Computed values

According to DFT (r2SCAN), Ca2LaAlN in #10 has a lattice constant a of 4.931 angstrom, a unit cell dimension b of 4.940 angstrom and a c lattice constant of 5.032 angstrom.
At the r²SCAN+rVV10 level, Ti2SnPtS8 in #156 shows a lattice constant a of 3.517 angstrom and a c lattice constant of 22.71 angstrom.
According to DFT (r2SCAN), Rb2PdI2Br4 in I4/mmm has a lattice constant a of 8.403 angstrom and a c lattice constant of 8.909 angstrom. As measured, it has a = 8.409, c = 9.023 Å.
According to DFT (r2SCAN), Cl_S (site 1 of 3) in Sr2Hf3S8 in #12 (1 in 16) has a lattice constant a of 14.31 angstrom, a unit cell dimension b of 7.608 angstrom, a c lattice constant of 6.473 angstrom, a ⟨d⟩ from the doped site to its 4 NNs of 2.857 angstrom and an atomic volume change ΔΩ/Ω0 of 0.206 %.
At the DFT (r2SCAN) level, Pd6AgZn2 in #69 shows a lattice constant a of 4.089 angstrom, a unit cell dimension b of 10.66 angstrom, a c lattice constant of 12.26 angstrom, a ρ_calc of 10.91 g/cm3, a mean nearest-neighbour (NN) spacing of 2.653 angstrom and a shortest interatomic distance of 2.643 angstrom.
At the hybrid DFT (HSE06) level, Cd4Hg3Te7 in #5 shows a lattice constant a of 6.566 angstrom, a unit cell dimension b of 45.90 angstrom and a c lattice constant of 4.643 angstrom.
At the DFT (r2SCAN) level, Te_P (site 3 of 3) in Al3NP2 in #115 (1 in 16) shows a lattice constant a of 3.635 angstrom, a c lattice constant of 15.22 angstrom, a ⟨d⟩ from the doped site to its 4 NNs of 2.573 angstrom and an atomic volume change ΔΩ/Ω0 of 1.480 %.
At the DFT (r2SCAN) level, B substituting for Cu in Cu2ZnGeTe4 in I-42m (1 in 8) shows a lattice constant a of 6.031 angstrom, a c lattice constant of 11.97 angstrom, a ⟨d⟩ from the doped site to its 4 NNs of 2.347 angstrom and an atomic volume change ΔΩ/Ω0 of -0.043 %.
According to DFT (r2SCAN), Mg_In (next to 4 Ga and 8 In) in In6GaBi in #123 (1 in 24) has a lattice constant a of 4.890 angstrom, a c lattice constant of 8.733 angstrom, a ⟨d⟩ from the doped site to its 12 NNs of 3.199 angstrom and an atomic volume change ΔΩ/Ω0 of -0.670 %.
According to DFT (r2SCAN), Zr8ZnN4 in #2 has a lattice constant a of 3.292 angstrom, a unit cell dimension b of 8.165 angstrom and a c lattice constant of 8.165 angstrom.
At the DFT (r2SCAN) level, Si_B (site 5 of 5) in kurgantaite SrCaH2B5O10Cl (1 in 10) shows a lattice constant a of 6.498 angstrom, a unit cell dimension b of 6.529 angstrom, a c lattice constant of 6.744 angstrom, a ⟨d⟩ from the doped site to its 4 NNs of 1.623 angstrom and an atomic volume change ΔΩ/Ω0 of 3.712 %.
According to DFT (PBEsol), Pb2Cd5Te7 in #1 has a lattice constant a of 4.586 angstrom, a unit cell dimension b of 10.25 angstrom and a c lattice constant of 11.69 angstrom.
According to hybrid DFT (HSE06), S_O (next to 1 Ge and 2 Ti) in HfTiGe2O8 in #47 (12.5% S) has a lattice constant a of 2.983 angstrom, a unit cell dimension b of 7.168 angstrom, a c lattice constant of 6.539 angstrom, a ⟨d⟩ from the doped site to its 3 NNs of 2.310 angstrom and an atomic volume change ΔΩ/Ω0 of 12.05 %.
At the DFT (r2SCAN) level, Ta5AlSi2 in #69 shows a lattice constant a of 9.332 angstrom, a unit cell dimension b of 9.335 angstrom and a c lattice constant of 11.90 angstrom.
According to DFT (r2SCAN), Ag2Cu7 in #12 has a lattice constant a of 10.76 angstrom, a unit cell dimension b of 2.664 angstrom, a c lattice constant of 8.323 angstrom, a ρ_calc of 9.518 g/cm3, a mean nearest-neighbour (NN) spacing of 2.527 angstrom and a conventional unit-cell parameter β of 105.0 deg.
At the DFT (r2SCAN) level, Ca_Y in M'-type yttrium tantalate (1 in 4) shows a lattice constant a of 5.119 angstrom, a unit cell dimension b of 5.468 angstrom, a c lattice constant of 5.324 angstrom, a ⟨d⟩ from the doped site to its 8 NNs of 2.433 angstrom and an atomic volume change ΔΩ/Ω0 of 0.707 %.
According to DFT (r2SCAN), Fe_Ga in chalcopyrite copper gallium diselenide in #122 (1 in 8) has a lattice constant a of 5.605 angstrom, a c lattice constant of 11.09 angstrom, a ⟨d⟩ from the doped site to its 4 NNs of 2.414 angstrom and an atomic volume change ΔΩ/Ω0 of -0.225 %.
According to DFT (r2SCAN), Pt_Ir in Hf2TaIr in #123 (1 in 8) has a lattice constant a of 3.276 angstrom, a c lattice constant of 6.929 angstrom, a ⟨d⟩ from the doped site to its 8 NNs of 2.842 angstrom and an atomic volume change ΔΩ/Ω0 of 0.229 %.
According to DFT (r2SCAN), Pt_Au in Cs5AuO2Se in #123 (1 in 4) has a lattice constant a of 5.895 angstrom, a c lattice constant of 9.684 angstrom, a ⟨d⟩ from the doped site to its 2 NNs of 1.936 angstrom and an atomic volume change ΔΩ/Ω0 of -0.301 %.
According to DFT (r2SCAN), Ga_Zn in Mg2ZnSb2 in #156 (1 in 9) has a lattice constant a of 4.444 angstrom, a c lattice constant of 7.268 angstrom, a ⟨d⟩ from the doped site to its 7 NNs of 2.962 angstrom and an atomic volume change ΔΩ/Ω0 of 0.588 %.
At the DFT (r2SCAN) level, Ni substituting for Pt in Pt2Sn in I4/mmm (1 in 16) shows a lattice constant a of 3.938 angstrom, a c lattice constant of 7.386 angstrom, a ⟨d⟩ from the doped site to its 8 NNs of 2.689 angstrom and an atomic volume change ΔΩ/Ω0 of -0.966 %.
According to DFT (r2SCAN), FeAl5 in #140 has a lattice constant a of 6.238 angstrom and a c lattice constant of 9.523 angstrom.
According to DFT (r2SCAN), Sb_Te (next to 3 Re) in TaRe3S4Te4 in #160 (1 in 16) has a lattice constant a of 7.138 angstrom, a c lattice constant of 18.27 angstrom, a ⟨d⟩ from the doped site to its 3 NNs of 2.768 angstrom and an atomic volume change ΔΩ/Ω0 of 0.229 %.
At the hybrid DFT (HSE06) level, Hg_Zn in silver tetraiodozincate in #31 (1 in 4) shows a lattice constant a of 9.292 angstrom, a unit cell dimension b of 7.794 angstrom, a c lattice constant of 7.448 angstrom, a ⟨d⟩ from the doped site to its 4 NNs of 2.823 angstrom and an atomic volume change ΔΩ/Ω0 of 1.356 %.
According to DFT (r2SCAN), Fe4CoAl5 in P4/mmm (remark: doubtful) has a lattice constant a of 2.856 angstrom and a c lattice constant of 14.23 angstrom.
At the DFT (r2SCAN) level, Ca_Mg in K2Mg2AsBi in #99 (1 in 8) shows a lattice constant a of 4.789 angstrom, a c lattice constant of 8.102 angstrom, a ⟨d⟩ from the doped site to its 4 NNs of 2.971 angstrom and an atomic volume change ΔΩ/Ω0 of 2.759 %.
According to DFT (PBEsol), Fe2CoPdNi2 in C2/m has a lattice constant a of 8.268 angstrom, a unit cell dimension b of 2.556 angstrom, a c lattice constant of 7.171 angstrom, a ρ_calc of 9.490 g/cm3, a mean nearest-neighbour (NN) spacing of 2.483 angstrom and a conventional unit-cell parameter β of 114.4 deg.
At the hybrid DFT (HSE06) level, S_O in Rb2CdSe2O6 in #166 (1 in 24) shows a lattice constant a of 5.857 angstrom, a c lattice constant of 20.14 angstrom, a mean separation between the doped site and its nearest neighbour (NN) of 2.144 angstrom and an atomic volume change ΔΩ/Ω0 of 3.106 %.
At the DFT (PBEsol) level, Cd_Pt in L12-ordered Fe3Pt (1 in 8) shows a lattice constant a of 3.680 angstrom, a ⟨d⟩ from the doped site to its 12 NNs of 2.630 angstrom and an atomic volume change ΔΩ/Ω0 of 0.533 %.
According to DFT (PBEsol), Br_Te in Ag2HgGeS2Te2 in #42 (1 in 8) has a lattice constant a of 8.351 angstrom, a unit cell dimension b of 8.690 angstrom, a c lattice constant of 11.82 angstrom, a ⟨d⟩ from the doped site to its 4 NNs of 2.957 angstrom and an atomic volume change ΔΩ/Ω0 of 0.504 %.
At the DFT (r2SCAN) level, Sn_Zn (5-fold site) in CaZn2Al2 in #129 (12.5% Sn) shows a lattice constant a of 4.201 angstrom, a c lattice constant of 11.23 angstrom, a ⟨d⟩ from the doped site to its 5 NNs of 2.778 angstrom and an atomic volume change ΔΩ/Ω0 of 3.203 %.
According to DFT (r2SCAN), As substituting for S (site 3 of 4) in MgZn4S4Te in R3m (1 in 16) has a lattice constant a of 3.944 angstrom, a c lattice constant of 48.99 angstrom, a ⟨d⟩ from the doped site to its 4 NNs of 2.378 angstrom and an atomic volume change ΔΩ/Ω0 of 0.451 %.